First-principles data

Crystal, Symmetry, System, Method, Remark, Result, experimental value
olivine-type Ca₂SiSe₄, -, -, r2SCAN+rVV10, -, crystal density 3.61 g cm⁻³; signed distance to the hull of all other phases (positive above) 8 meV/atom; E_coh 4.41 eV per atom, -
LiBe3AlS5, P21, -, G₀W₀@r2SCAN, -, minimum direct G0W0 band gap (r2SCAN starting point) 5.89 eV; offset of the smallest direct gap above the band gap in G0W0 starting from r2SCAN 0.16 eV, -
ThWO₄(TeO₃), "P2₁/c, no. 14", -, r2SCAN meta-GGA, -, magnetic moment 0.0 μB/atom, -
Li₄AgB₂, "P-3m1, no. 164", -, r2SCAN+rVV10, -, crystal density 2.62 g cm⁻³; E_coh 3.29 eV per atom; total density of states (TDOS) at EF 0.245 per eV per atom, -
Li₈OF₃, "R-3m, no. 166", -, GGA-PBE, -, atomic volume 13 Å3/atom, -
Zn₃SeS₂, "Imm2, no. 44", -, HSE06 hybrid DFT, -, calculated Eg^dir 2.83 eV; crystal density 4.48 g cm⁻³; signed distance to the hull of all other phases (positive above) 8 meV/atom, -
WTcIr2, Pmm2, compare: structure, GGA-PBE, -, V_atom (PBE) 14.73 Å3/atom; energy of formation calculated with the PBE functional -0.334 eV per atom, -
LiSr2ReO6, I4/m, -, r2SCAN meta-GGA, -, total (electronic + ionic) dielectric constant 22, -
PdTa₂Se₅, "Cmcm, no. 63", -, r2SCAN+rVV10, -, formation energy -0.8 eV per atom, -
Ca3BiF4, P4/mmm, -, "r2SCAN+rVV10, from the optical spectrum", -, Drude plasma frequency 4.18 eV, -
Na₄CuAuSb₂, "Pnnm, no. 58", -, r2SCAN+rVV10, -, calculated bandgap 0.6 eV, -
KSbO₂, "Pbcm, no. 57", -, r2SCAN+rVV10, -, magnetic moment 0.0 μB/atom, -
LiRh₂P, "Fm-3m, no. 225", -, "PBEsol, at 300 K with vibrations", -, mean atomic volume at T = 300 K from the PBEsol functional with lattice vibrations 11.64 Å3/atom, -
Hf₃GeO₈, "P2/c, no. 13", -, r2SCAN meta-GGA, -, formation energy -3.3 eV per atom, -
Li2MoOsAl4, P4/mmm, -, GGA-PBEsol, -, crystal density 6.06 g cm⁻³; total density of states (TDOS) at EF 0.46 per eV per atom, -
GeF₃, "R-3, no. 148", -, r2SCAN meta-GGA, -, calculated Eg^dir 4.96 eV, -
Mg₅CuSn₃, "P3m1, no. 156", -, "r2SCAN, for the best-conducting or the mean polarisation", -, lowest plasmon energy (best-conducting or mean polarization) 1.13 eV, -
Hf₆FeSb₂, "P-62m, no. 189", -, r2SCAN meta-GGA, the magnetic order is undecided, magnetic moment 0.2 μB/atom, -
ZrSiTe, "P4/nmm, no. 129", -, GGA-PBEsol, -, logarithmic average phonon frequency ω_log 18.9 meV; electron–phonon coupling constant times mean square phonon energy 63 meV², -
AlN, -, -, "HSE06, of the electrons alone, at long wavelengths", -, n_max − n_min 0.044; RI 2.035, refractive index = 2.15 (infrared)
CeCdN₂, "P3m1, no. 156", -, r2SCAN meta-GGA, -, magnetic moment 0.0 μB/atom, -
ThMo2B6, Immm, -, "phonons alone in r2SCAN, at 300 K", -, r2SCAN electron mean free path at 300 K 16.1 nm, -
Be₂ZrF₈, "I-4m2, no. 119", -, r2SCAN meta-GGA, -, magnetic moment 0.0 μB/atom, -
half-Heusler HfIrSb, -, -, "r2SCAN, Reuss's bound at 300 K", -, Reuss bulk modulus KR at 300 K (r2SCAN) 165 GPa, -
LiSb₃O₄Cl₂, "Amm2, no. 38", -, HSE06 hybrid DFT, -, calculated bandgap 2.9 eV, -
ZnTe₂O₅, "Pbcn, no. 60", -, r2SCAN with independent particles and HSE06's gap, -, ion-clamped dielectric constant within the independent-particle approximation (IPA) 4.52; Abbe number 19.0; spread of the absorption onset energy E_onset between polarisations 0.22 eV; absorption coefficient at 589 nm 0.00 per μm, -
Na₂Li₂AgCl₅, "Immm, no. 71", -, DD-RSH-CAM with spin-orbit coupling, -, calculated bandgap 6.5 eV, -
KAlO2, Ima2, -, r2SCAN+rVV10, -, atomic volume 14 Å3/atom, KAlO2 (Pbca): volume = 14.35 Å³/atom (diffraction)
MgZnSbN₃, "Cm, no. 8", -, HSE06 hybrid DFT, -, calculated bandgap 1.5 eV, -
ZnGeCl, "P-3m1, no. 164", -, r2SCAN+rVV10, -, formation energy -0.6 eV per atom, -
Rb₂PdF₆, "Fm-3m, no. 225", -, r2SCAN meta-GGA, -, crystal density 4.17 g cm⁻³; signed distance to the hull of all other phases (positive above) -67 meV/atom; E_coh 3.55 eV per atom, -
ScTiN₂, "Fd-3m, no. 227", -, r2SCAN meta-GGA, -, transparency bandwidth above the lowest plasmon energy 0.00 eV; hyperbolic bandwidth 0.00 eV; CIELAB chroma C*ab 7; L* colour parameter 51; a* value -7; b* value 0.00, -